{"formula": "orthorhombic LuSe2", "sg": "Pmmn", "case": "+3% [100] uniaxial strain", "xc": "DFT-HSE06", "remark": "doubtful: the cells may differ in a second way, such as a distortion that only some of them made, so their differences needn't come from the stated change", "calculated band gap [eV]": 0.46}
{"formula": "trigonal ordered Ti0.5Zr0.5S1.75Se0.25", "sg": "P3m1", "xc": "HSE03", "calculated band gap [eV]": 0.45}
{"formula": "tetragonal Ag2MgGeSe4", "sg": "I-42m", "xc": "revM06", "calculated band gap [eV]": 2.72}
{"formula": "tetragonal Ta2Ti2N3", "sg": "I4/mmm", "xc": "DFT-r2SCAN", "calculated band gap [eV]": 0.00}
{"formula": "tetragonal carbon dioxide", "sg": "P4_2/mnm", "xc": "optB88-vdW", "calculated band gap [eV]": 6.58}
{"formula": "Hg3Bi2S2Cl8", "sg": "C2/m", "case": "-0.8% biaxial strain in the (100) plane", "xc": "DFT (LDA)", "calculated band gap [eV]": 2.88, "expt.": "unstrained Hg3Bi2S2Cl8 (C2/m): band gap = 3.26 eV (optical measurement)"}
{"formula": "tetragonal sulphur dioxide", "sg": "P4_2/mbc", "xc": "M11", "calculated band gap [eV]": 11.48}
{"formula": "monoclinic HgAgKS2", "sg": "C2/m", "case": "+1.5% (010) biaxial strain", "xc": "GW (G0W0@HSE06)", "calculated band gap [eV]": 1.50}